Simulation summary

monoclinic KSb [P21/c] | RPBE | mean atomic volume 42.6 A^3/atom; vs measured: volume 37.39 Å³/atom (diffraction)
tetragonal TiBe12 | BLYP | mean atomic volume 8.6 A^3/atom
orthorhombic Rb2CuVS4 [Fddd] | PBE+U | mean atomic volume 28.1 A^3/atom; vs measured: volume 26.55 Å³/atom (293 K, diffraction)
Heusler Co2MnSn | PET-OMATPES (a learned potential that was trained on r2SCAN), at its own relaxed structure and not DFT's | mean atomic volume 13.2 A^3/atom; vs measured: volume 13.57 Å³/atom (diffraction)
NbNi3 [Pmmn] | PBE+D3 | mean atomic volume 12.0 A^3/atom; vs measured: volume 12.32 Å³/atom (diffraction)
Heusler Co2TiSn | optB86b-vdW | mean atomic volume 13.8 A^3/atom; vs measured: volume 13.96 Å³/atom (diffraction)
In4Se3 [Pnnm] | r2SCAN meta-GGA | mean atomic volume 28.6 A^3/atom
tetragonal Bi2O2Se [I4/mmm] | rev-vdW-DF2 | mean atomic volume 18.8 A^3/atom; vs measured: volume 18.49 Å³/atom (diffraction)
tetragonal RhGa3 [P42/mnm] | BEEF-vdW | mean atomic volume 18.4 A^3/atom; vs measured: RhGa3 (Cmc21): volume 15.56 Å³/atom (diffraction)
trirutile CoTa2O6 | HSE06 hybrid DFT | mean atomic volume 11.4 A^3/atom; vs measured: volume 11.43 Å³/atom (diffraction)
cervantite (SbO2) | vdW-DF2 | mean atomic volume 14.4 A^3/atom; vs measured: volume 12.83 Å³/atom (diffraction)
orthorhombic HgCdSBr [Cmmm] | HSE06 hybrid DFT | mean atomic volume 29.0 A^3/atom